[DFT (LDA)] Ru2CuAl3 (P4/mmm): magnetic moment = 0.0 μ_B/atom
[vdW-DF-cx] BaGe2Cl6 (C2/m): formation energy = -1.5 eV per atom
[r2SCAN+rVV10] MgGe14MoO32 (Cmmm): bulk modulus K = 245 GPa
[DFT (r2SCAN)] AcCuAlSi2 (I4mm), (110) surface: surface energy σ = 1.0 J m-2
[VASP (PBE+U)] Ca in Al4Ga26In6N36: energy level above the valence-band maximum (VBM) = 0.5833 eV, log10 of the hole-capture rate coefficient = -6.14 cm³/s, DLTS signal peak temperature Tp = 263 K, emission energy = 1.63 eV
[DFT (r2SCAN)] Pr4Zn2P2O5 (Cmce, orthorhombic): average surface energy of the equilibrium crystal shape = 0.61 J m-2, percentage area of the main crystallographic form in the equilibrium habit = 69 %, elongation of the Wulff shape = 1.08
[DFT (r2SCAN)] NaLuO2 (R-3m, rhombohedral): calculated band-gap energy = 4.3 eV
[r2SCAN+rVV10] (100)-oriented Ba3AsO surface (Pnma, orthorhombic): workfunction = 2.6 eV
[r2SCAN+U] CoInO3 (P2_1/m, monoclinic): volume = 11 Å^3/atom
[VASP (PBE, rigid bands)] Cl|Si3|H at +2.2% strain with 16×10¹² electrons per cm²: energy-gap Stark shift = 23 meV, capacitive equivalent oxide thickness (CET) = 1.58 nm
[DFT (r2SCAN)] CaRh2Sb (Fm-3m), (110) surface: workfunction = 3.2 eV
[r2SCAN+rVV10] zinc titanium nitride (Pmc2_1, orthorhombic): ρ_calc = 4.95 g/cc, cohesive energy = 5.15 eV per atom
[DFT (r2SCAN)] (105)-oriented ThIrGe2 surface (Immm, orthorhombic): r²SCAN adsorption energy E_ads of molecularly adsorbed CH4 = -0.28 eV
[our DFT code (PBEsol)] Si: the Si(001) surface with 1 Al and 3 H added, structure 09fb4e: net change in energy since the start = -1.48 eV
[DFT (r2SCAN)] (011)-oriented platinum digermanide surface (Pnnm, orthorhombic): surface energy σ = 1.0 J m-2
[our DFT code (r2SCAN)] InAs-based alloy (GaAs fraction: 47%, dopant: Be, doping level: 10^19.3/cm³, growth temp.: 900 °C, anion share: 0.7): log10 of the p-type carrier density in 1/cm³ = 19.30, acceptor level measured from the valence-band edge = 0.0173 eV, supersaturation (μ − μ_sat) = -0.431 eV
[hybrid DFT (HSE06)] cotunnite-type barium hydride: calculated band-gap energy = 3.8 eV
[DFT (r2SCAN)] thenardite-type cadmium orthosilicate: ρ_calc = 6.01 g/cc, decomposition energy ΔEd (compound minus competing phases) = -13 meV atom⁻¹, cohesive energy = 4.67 eV per atom
[DFT (r2SCAN)] Er2NiBi2 (P-4m2, tetragonal) (remark: 4f moments left out): magnetic moment = 0.0 μ_B/atom
[r2SCAN+rVV10] Pt5Bi (C2/m, monoclinic): magnetic moment = 0.0 μ_B/atom
[BEEF-vdW] NbCoGa5 (P4/mmm, tetragonal): volume = 16 Å^3/atom
[DFT-PBEsol] CaScGe2 (Pmmn, orthorhombic): ρ_calc = 4.55 g/cc, electronic density of states at the Fermi level N(EF) = 0.44 per eV per atom
[VASP (PBEsol with hybrid band edges)] K-doped SnSe (10^17.5 cm⁻³) grown at 700 °C with an anion share of 1 (remark: in holes, at the solubility limit): log₁₀ of the upper limit on doping in cm⁻³ = 19.98
[HSE06 defect energies in mass action] Al-doped 4H-SiC (N_Al = 10^20.4 cm⁻³, T_growth = 2200 °C, anion share = 1) (remark: in holes, at the solubility limit): log₁₀ of the upper limit on doping in cm⁻³ = 19.38
[DFT (r2SCAN)] kieserite-type MgSeO4·H2O: formation energy = -1.4 eV per atom [observed: MgSeO4(H2O)1 (phase not stated): formation enthalpy = -1298.2 kJ/mol, or -1.495 eV/atom (powder, 298.15 K, solution calorimetry)]
[DFT (r2SCAN)] (0001)-oriented CsAc2Te3 surface (P-3m1, trigonal), terminated at a different atomic plane: surface energy σ = 0.5 J m-2
[PET-OMat, on slabs that it relaxed and DFT didn't] H-LaBO3 (P21/m): mean surface energy γ of the equilibrium morphology, with slab geometries optimised by an ML potential alone = 0.49 J m-2, percentage of total facet area on the dominant form of the equilibrium habit, from slabs relaxed by a machine-learned force field (MLFF) alone = 67 %, Wulff shape flatness (slabs relaxed with an MLIP only) = 1.43, equilibrium morphology elongation from slabs optimized solely with a machine-learned force field = 1.03, equilibrium morphology sphericity from slabs optimized solely with a machine learning force field = 0.78
[hybrid DFT (HSE06)] BaCaH4 (Pmc2_1, orthorhombic): calculated minimum vertical gap between the valence and conduction bands = 4.31 eV
[DFT (r2SCAN)] YWO4Br (C2/m, monoclinic): magnetic moment = 0.0 μ_B/atom
[DFT (r2SCAN)] KBa2VO5 (I4/mcm, tetragonal): formation energy = -2.8 eV per atom
[DFT-PBE] BaLaAu (Cmcm, orthorhombic): formation energy = -0.5 eV per atom
[RPBE] dichromium nitride (P-31m, trigonal), compare: mixture: V_RPBE = 9.92 Å^3/atom, ΔEf (RPBE) = -0.257 eV per atom, highest RPBE on-site magnetic moment = 0.89 μ_B [observed: volume = 9.97 Å³/atom (diffraction), formation enthalpy = -30.8 kcal/mol (298.15 K, combustion calorimetry)]